crystal  symmetry  experiment  method  result
tetragonal Cu2GaAlS4  P-4m2, tetragonal  -  r2SCANh  V/N 18.4 Å3/atom
hexagonal Cs3Mo2F9  P63/mmc, hexagonal  -  r2SCAN+U  calculated band gap 4.81 eV
orthorhombic CsRb2NaBr4  Pmm2, orthorhombic  -  r2SCAN+rVV10  ρ 3.48 g/cm^3; energy relative to the most stable decomposition products 50 meV per atom; cohesive energy per atom 3.09 eV atom⁻¹
CaCu3Co4O12  Im-3  -  r²SCAN  formation energy -1.27 eV atom⁻¹
triclinic Sr2MgSi2O7 (distrontium magnesium disilicate)  P-1, triclinic  Sr2MgSi2O7 (P-421m): optical gap 7.29 eV (powder, 10 K, host exciton peak in synchrotron VUV excitation spectrum)  r²SCAN  calculated band gap 5.49 eV
tetragonal KCrSCl2  P4/mmm, tetragonal  -  r2SCAN+rVV10  formation energy -1.43 eV atom⁻¹
rhombohedral Ba2PBr  R-3m, rhombohedral  -  evGW0  calculated band gap 2.46 eV
AgGaI4  Pmn21  -  r2SCAN+rVV10  net magnetic moment μ 0.00 μB per atom
hexagonal U5IrTe3  P63/mcm, hexagonal  -  PBE  formation energy -0.34 eV atom⁻¹
Ca2LaVO6  Cmc21  -  r²SCAN  net magnetic moment μ 0.00 μB per atom
LaLuO3  R3c  -  r²SCAN  net magnetic moment μ 0.00 μB per atom
orthorhombic TlAgHgTe2  Cmc21, orthorhombic  -  r2SCAN+rVV10  calculated band gap 1.04 eV
hexagonal NdCuSi  P-6m2, hexagonal  -  r²SCAN  ρ 6.40 g/cm^3; energy relative to the most stable decomposition products 17 meV per atom; density of states at the Fermi level 0.49 per eV per atom
monoclinic Cs2CuB2O5  Cc, monoclinic  -  r2SCAN+rVV10  net magnetic moment μ 0.00 μB per atom
cubic Cs4Mn3Cl12  Im-3m, cubic  -  r2SCAN+U  V/N 28.5 Å3/atom
MnBe4Zn  F-43m  -  PBE  formation energy -0.04 eV atom⁻¹
antifluorite disodium selenide  Fm-3m, cubic  volume 26.31 Å³/atom (diffraction)  r²SCAN  V/N 26.0 Å3/atom
rhombohedral Na3YI6  R-3, rhombohedral  -  PBE  formation energy -1.34 eV atom⁻¹
triclinic AgP4I  P-1, triclinic  -  r²SCAN  net magnetic moment μ 0.00 μB per atom
PbSb2O6-type manganese(II) antimonate  -  saturation moment per atom 0.5444 μB (powder, in a saturating field, 2.4 K, pulsed-field magnetisation up to 25 T); MnSb2O6 (trigonal chiral P321): ordered moment 4.6 μB (for Mn, 2.6 K, neutron powder diffraction)  r2SCAN+rVV10  highest magnetic moment on any atom 4.30 μ_B; net magnetization 0.00 T; lowest energy among non-FM spin configurations, referenced to FM -8 meV per magnetic atom
AlSbI6  C2/m  -  r2SCAN+rVV10  net magnetic moment μ 0.00 μB per atom
orthorhombic TiVMo  Pnma, orthorhombic  -  r²SCAN  net magnetic moment μ 0.00 μB per atom
orthorhombic BaSrHf2O6  Imm2, orthorhombic  -  r2SCAN+rVV10  formation energy -3.73 eV atom⁻¹
orthorhombic CaAg2  Imma, orthorhombic  -  r²SCAN  modulus of elasticity in shear 17 GPa; tensile modulus 46 GPa
tetragonal LiMnCrF6  P42nm, tetragonal  LiMnCrF6 (trigonal, P321): density 3.64 g/cm³ (pycnometry)  r2SCAN+U  ρ 3.67 g/cm^3
orthorhombic K2Cu2GeS4  C222, orthorhombic  -  r2SCAN+rVV10  V/N 21.9 Å3/atom
rhombohedral LaAuO  R-3m, rhombohedral  -  r2SCAN+rVV10  net magnetic moment μ 0.00 μB per atom
trigonal CsCrVCl6  P3m1, trigonal  -  r2SCAN+U  net magnetic moment μ 0.00 μB per atom
trigonal LiZnGaF6  P-31c, trigonal  -  r2SCAN+U  ρ 4.61 g/cm^3
cubic Ti2BO4  Fd-3m, cubic  -  PBE  ρ 4.62 g/cm^3; energy relative to the most stable decomposition products 180 meV per atom; cohesive energy per atom 6.71 eV atom⁻¹; density of states at the Fermi level 0.55 per eV per atom
cubic perovskite SrCrO3  Pm-3m  -  r²SCAN  ρ 5.63 g/cm^3; cohesive energy per atom 5.44 eV atom⁻¹; density of states at the Fermi level 0.45 per eV per atom
rhombohedral VO (vanadium(II) oxide)  R3m, rhombohedral  VO (face-centred cubic, Fm-3m): formation enthalpy -431.8 kJ/mol (298 K)  r2SCAN+U  formation energy -2.06 eV atom⁻¹